| compound | space group | system | expt. | functional | remark | result |
|---|---|---|---|---|---|---|
| Mo1 Si2 Ti3 | Fmm2, no. 42 | - | - | HSE06 | without LO-TO splitting | highest zone-center phonon frequency 471 cm-1 |
| B19 VPt | Pmma | - | - | PBEsol | - | formation energy -0.58 eV/atom |
| Cu1 Sn1 Ta1 | P63/mmc, no. 194 | - | - | r2SCAN-L | - | volume 17.1 Å³/atom |
| Pt1 V4 | C2/m, no. 12 | - | - | HSE06 | - | density of states within about 0.2 eV of the Fermi level 0.663 states/eV per atom |
| Al3 As1 Sb2 | I-4m2, no. 119 | under biaxial strain of -3.6% in the (001) plane | - | optB86b-vdW | - | energy relative to the unstrained cell 20.69 meV/atom; mean in-plane stress, positive in tension -3.485 GPa |
| C1 Cd1 Ta2 | P63/mmc, no. 194 | - | - | rSCAN | - | volume 15.5 Å³/atom |
| Pt1 Ta1 Zr1 | P4/nmm, no. 129 | - | - | EAM (force field) | doubtful: it relaxed to a cell whose proportions differ from the given one's by over 8% | elastic constant C44 63.81 GPa; Poisson's ratio (Hill average) 0.375; longitudinal speed of sound in a polycrystal 3.943 km/s; transverse speed of sound in a polycrystal 1.764 km/s; elastic Debye temperature 221.2 K |
| S1 Sc2 | P-3m1, no. 164 | - | - | r²SCAN | - | formation energy -1.42 eV/atom |
| Ir3 Pd1 Y4 | P4/mmm, no. 123 | - | - | HISS | - | density of states within about 0.2 eV of the Fermi level 0.309 states/eV per atom |
| Al1 Ga2 In1 Sb4 | I-4, no. 82 | - | - | optB88-vdW | doubtful: it includes the strain energy of another functional's geometry | formation energy -0.15 eV/atom |
| Cd2HgZnS4 | R3m | - | - | LDA | - | hole mass (harmonic mean over directions) 0.239 m_e |
| Ge2 Mo1 Si2 Ti1 | Amm2, no. 38 | - | - | HSE03 | - | density of states within about 0.2 eV of the Fermi level 0.356 states/eV per atom |
| CsAuO2 | C2/m | - | - | r2SCAN+rVV10 | doubtful: it relaxed to a cell whose proportions differ from the given one's by over 8% | hole mass (harmonic mean over directions) 1.425 m_e; median energy of the optical transitions 6.365 eV |
| Mg2 Pd1 | I4/mcm, no. 140 | - | - | PBEsol | - | formation energy -0.52 eV/atom |
| Ga3 N7 Sc4 | R3m, no. 160 | - | - | HSE06 | - | volume 10.5 Å³/atom |
| Ag3 O4 P1 | P-3m1, no. 164 | - | - | r²SCAN | - | calculated smallest direct gap 1.131 eV |
| LaAuPdGe2 | I-4m2 | - | - | PBEsol | without LO-TO splitting | highest zone-center phonon frequency 240 cm-1 |
| orthorhombic InVO4 | - | - | bulk modulus 69 GPa (powder, synchrotron X-ray diffraction in a diamond-anvil cell) | PET-OMAD-S (machine-learned potential) | - | bulk modulus 82 GPa |
| Zr6PtAg | Pm-3 | - | - | EAM (force field) | - | shear modulus (Hill average) 18.18 GPa; Young's modulus (Hill average) 51.50 GPa; elastic constant C11 192.4 GPa; elastic constant C12 57.73 GPa; elastic constant C44 4.28 GPa; Poisson's ratio (Hill average) 0.416 |
| Fe1 Se3 Ta1 | P21/m, no. 11 | - | - | r2SCAN+D3(BJ) | not the ground state | net magnetic moment 0.58 μB/atom |
| Co2 In3 Ni1 | C2/m, no. 12 | - | - | HSE06 | - | calculated band gap 0.00 eV |
| As1 B4 P2 Sb1 | Pmm2, no. 25 | - | - | PET-MAD-S 1.6 (machine-learned potential) | without LO-TO splitting | highest zone-center phonon frequency 746 cm-1 |
| Ag2 Ca1 Mg2 | I4/mmm, no. 139 | under biaxial strain of -1% in the (100) plane | - | PBEsol | - | lowest optical phonon at the zone centre (negative if imaginary) 82.21 cm⁻¹ |
| Mg2 N2 Sr1 | P-3m1, no. 164 | under biaxial strain of +1% in the (0001) plane | - | r²SCAN | without LO-TO splitting | highest zone-center phonon frequency 506 cm-1 |
| Au1 In2 Pd1 | P4/mmm, no. 123 | fixed PdNiIn2 cell | - | HSE06 | - | density of states within about 0.2 eV of the Fermi level 0.188 states/eV per atom; mean Fermi velocity 12.58 10⁵ m/s |
| Cs1 Rb1 Se1 | F-43m, no. 216 | - | - | LDA | - | volume 42.3 Å³/atom |
| Ag2HgSnS2TeSe | Cm | - | - | PBEsol | - | shear modulus (Hill average) 13.50 GPa; Young's modulus (Hill average) 37.27 GPa; highest zone-centre vibration of the computed cell 295.4 cm⁻¹; energy of mixing from Ag2HgSnS2Se2 and Ag2HgSnS2Te2 in the Fmm2 structure -0.677 meV/atom; Poisson's ratio (Hill average) 0.380; longitudinal speed of sound in a polycrystal 3.345 km/s |
| B2 Co1 Ir1 Sr1 | I-4m2, no. 119 | - | - | PBEsol | - | formation energy -0.45 eV/atom |
| Ni1 Ta5 | C2/m, no. 12 | - | - | PBEsol | - | bulk modulus 211 GPa |
| La1 Ni1 Ru1 | Imma, no. 74 | - | - | BLYP | - | density of states within about 0.2 eV of the Fermi level 0.765 states/eV per atom |
| ε-InSe | - | under biaxial strain of +1.2% in the (0001) plane | - | r2SCAN+D3(BJ) | - | volume 30.0 Å³/atom |
| Ga4 N1 P2 Sb1 | P-4m2, no. 115 | - | - | HSE06 | without LO-TO splitting | highest zone-center phonon frequency 450 cm-1 |